| formula | symmetry | case | method | remark | result | experiment |
|---|---|---|---|---|---|---|
| Hf2GaSb3 | P-4m2 | neutral Hf vacancy, 24-atom cell | DFT-r2SCAN | - | density of states within about 0.4 eV of the Fermi level 0.400 states/eV per atom | - |
| boron phosphide | P63/mmc | - | rev-vdW-DF2 | - | energy of formation 0.0 eV/atom | BP (F-43m): formation enthalpy = -115.5 kJ/mol (298 K, fluorine combustion calorimetry) |
| (001) PtSn4 surface | Ccce | 6.5 Å film | DFT-PBE | - | surface energy 0.6 J/m2 | - |
| (11-20) Hg4SeTe4Zn surface | R3m | 9.0 Å film | DFT-r2SCAN | - | electron affinity 4.2 eV | - |
| (010) Ag3BiIn2O6 surface | C2/m | 10.2 Å film | vdW-DF-cx | - | ionization energy 5.1 eV | - |
| HfZrZn2 | Cmm2 | - | DFT-PBE | - | lattice constant a 4.351 Å; lattice constant b 4.355 Å; lattice constant c 7.878 Å; density 8.908 g/cm³; mean distance to the nearest neighbour 2.818 Å; mean distance from Hf to its 12 nearest neighbours 3.065 Å | - |
| lithium chloride | Immm | under +1.5% of biaxial strain in the (110) plane | DFT-HSE06 | - | calculated widest gap near the Fermi level 7.794 eV; calculated gap between filled and empty levels 7.794 eV | unstrained LiCl (rock salt, Fm-3m): band gap = 9.4 eV (mostly low-temperature values) |
| MgZn2S2Se | P3m1 | As substituting for Se, under +1.5% of biaxial strain in the (0001) plane (on the ordered crystal's own axes), 1 in 4 | PW91 | doubtful: the moment doesn't fit the electron count, so bands are partly filled on this k-mesh | net spin moment of the cell 0.556 μB; largest spin moment on one atom 0.113 μB | - |
| B2 RuZr | Pm-3m | - | DFT-PBE | - | lattice constant a 3.269 Å | a = 3.25 Å (diffraction) |
| w-BN | P63mc | (10-10) surface, 4.4 Å film | DFT-PBE | - | electron affinity 1.1 eV | BN (cubic, F-43m): electron affinity = -0.3 eV |
| Ga4C3 | R-3m | (11-20) surface, 8.4 Å film | DFT-PBE | - | ionization energy 4.4 eV | - |
| ordered Hf0.5Ti0.5N | Pmmn | - | MACE-MPA-0 (machine-learned potential) | without LO-TO splitting | top optical phonon 600 cm-1 | - |
| face-centered cubic iridium | - | - | DFT-PBEsol | - | volume 14 Å³/atom | volume = 14.15 Å³/atom (diffraction) |
| Fe3Ni2 | Immm | (001) surface, 6.6 Å film | DFT (LDA) | - | density of states within about 0.2 eV of the Fermi level 1.186 states/eV per atom; spin polarisation near the Fermi level -41.81 %; largest spin moment on one atom 2.461 μB | - |
| (010) ordered InSb0.5As0.5 surface | Cm | 20.1 Å film | DFT-PBEsol | - | ionization energy 4.6 eV | - |
| ordered MoS0.5Se1.5 | P-6m2 | neutral Se(Mo) (site 2 of 3), 36-atom cell, from the pure elements | DFT (LDA) | doubtful: it includes the strain energy of another functional's geometry | defect formation energy 4.9 eV | - |
| (010) CHfNZr surface | P21/m | 9.7 Å film | DFT-PBEsol | - | calculated band gap 0.0 eV | - |
| GaIn2P3 | P3m1 | Cd(In) (site 2 of 2), 1 in 8 | LAK | doubtful: it includes the strain energy of another functional's geometry | substitution energy 1.4 eV | - |
| InAl2P3 | I-4m2 | Cd substituting for In, 1 in 5 | DFT-PBEsol | - | lattice constant a 3.942 Å; lattice constant c 16.94 Å; mean distance from the doped site to its 4 nearest neighbours 2.511 Å; change in volume per atom -0.199 % | - |
| Sb2SiZn | R3m | - | DFT-PBE | - | energy of formation 0.1 eV/atom | - |
| (100) MoN2Ta surface | Imm2 | 7.2 Å film | DFT-PBEsol | - | work function 3.9 eV | - |
| Hf2TiNb2C2N3 | Imm2 | - | PET-OMat-S (machine-learned potential) | - | shear modulus (Hill average) 144.9 GPa; Young's modulus (Hill average) 365.6 GPa; highest zone-centre vibration of the computed cell 653.1 cm⁻¹; energy of mixing from Ti3Nb2C2N3 and Hf3Nb2C2N3 in the Imm2 structure 2.764 meV/atom; Poisson's ratio (Hill average) 0.262; longitudinal speed of sound in a polycrystal 6.822 km/s | - |
| GePdPt7Si7 | Pm | - | DFT-PBEsol | - | lattice constant a 5.601 Å; lattice constant b 3.593 Å; lattice constant c 11.94 Å | - |
| montroydite (mercuric oxide) | Pnma | Cu(Hg), 1 in 16 | HSE06+D4 | - | calculated widest gap near the Fermi level 1.990 eV; calculated gap between filled and empty levels 1.990 eV; net spin moment of the cell 1 μB; largest spin moment on one atom 0.713 μB | undoped HgO (Pnma): band gap = 2.15 eV (300 K) |
| monoclinic NbTe2 | C2/m | (010) surface, 5.4 Å film | rev-vdW-DF2 | - | work function 5.3 eV | - |
| GaGe3Ta12 | Fm-3 | - | MACE-MPA-0 (machine-learned potential) | - | energy of formation -0.2 eV/atom | - |
| MgCd3O4 | Amm2 | (010) surface, 8.7 Å film | r2SCAN+D3(BJ) | - | electron affinity 5.4 eV | - |
| Na2ZnTaO4 | P-6m2 | N substituting for O (next to 3 Ta), 6.25% N | DFT-PBE | doubtful | density of states within about 0.4 eV of the Fermi level 0.127 states/eV per atom | - |
| (11-20) ordered InP0.5Sb0.5 surface | R3m | 4.4 Å film | DFT-PBEsol | - | electron affinity 3.6 eV | - |
| Al2PSb | R3m | (11-20) surface, 16.6 Å film | LAK | doubtful: it includes the strain energy of another functional's geometry | surface energy 0.6 J/m2 | - |
| (110) GaNi3Zn2 surface | P4/mmm | 5.9 Å film | DFT-r2SCAN | - | work function 4.7 eV | - |
| BiIr2NbS8 | - | neutral Ir vacancy (site 2 of 2) in a sheet, 36-atom cell | DFT-r2SCAN | - | height between the outermost atoms 3.376 Å; mean outward shift of the defect site's first shell of neighbours 0.124 Å; largest shift of a host atom 0.601 Å | - |